Calculated properties

According to GW (G₀W₀@LDA), rock-salt LiCl (-1% uniaxial strain along [111]) has a computed band gap of 8.95 eV. In the lab, unstrained LiCl (NaCl structure, Fm-3m) shows a band gap of 9.4 eV.
At the DFT-r2SCAN level, LaAlO3 (No. 156) shows a volume of 12.6 Å³ per atom. Experimentally, LaAlO3 (Pm-3m) has a volume of 11.08 Å³/atom (diffraction).
According to DFT-PBE, trigonal Te (+1% biaxial strain in the (0001) plane, other dimensions held) has a computed band gap of 0.23 eV. When unstrained Te (P3121) is measured, the band gap is 0.33 eV (298 K).
According to PET-OMAD-S (machine-learned potential), GaAl3O6 (No. 6) (+2.4% biaxial strain in the (001) plane) has a volume of 9.8 Å³ per atom.
According to DFT-r2SCAN, Cu3Au-type La3In has a density of states within about 0.2 eV of the Fermi level of 1.382 states/eV per atom.
According to DFT-PBE, AlGaZnO4 (No. 160) (remark: doubtful) has a hole mass (harmonic mean over directions) of 1.201 m_e.
At the DFT-PBE level, Pd2In3 (No. 164) shows a volume of 20.7 Å³ per atom.
According to revPBE+D3(BJ), MgHgS2 (No. 160) has a volume of 23.6 Å³ per atom.
At the PBE0@PBE level, 4H-SiC (No. 186) (+2.4% uniaxial strain along [1-100]) shows a computed band gap of 3.67 eV. Measurements on unstrained SiC (4H, P63mc) find a band gap of 3.26 eV (below 5 K).
At the MACE-MPA-0 (machine-learned potential) level, Ba2HgZnO4 (P4/mmm) (+2% biaxial strain in the (001) plane) (remark: without LO-TO splitting) shows a top optical phonon of 601 cm⁻¹.
At the PET-OMAD-S (machine-learned potential) level, BaAl2HfO6 (No. 123) shows a volume of 10.4 Å³ per atom.
At the DFT-PBEsol level, Ti7CN6 (No. 166) (-3.6% uniaxial strain along [1-100]) shows a volume of 9.2 Å³ per atom.
According to PET-OMat-S (machine-learned potential), Cu3In4 (No. 139) (-1.5% biaxial strain in the (100) plane) has an energy relative to the unstrained cell of 1.244 meV/atom and a mean in-plane stress, positive in tension of -0.616 GPa.
According to DFT-PBEsol, Sn3Ge3N8 (No. 146) has a volume of 13.0 Å³ per atom.
According to SevenNet-0 (machine-learned potential), NaNbO3 (R3c) (+1.5% uniaxial strain along [0001]) has an energy relative to the unstrained cell of 1.201 meV/atom and a uniaxial stress, positive in tension of 2.040 GPa.
At the DFT-PBE level, Ba2TiMnSb4 (No. 119) (remark: doubtful) shows a density of states within about 0.2 eV of the Fermi level of 0.523 states/eV per atom, a spin polarisation near the Fermi level of -79.74 % and a largest spin moment on one atom of 3.619 μB.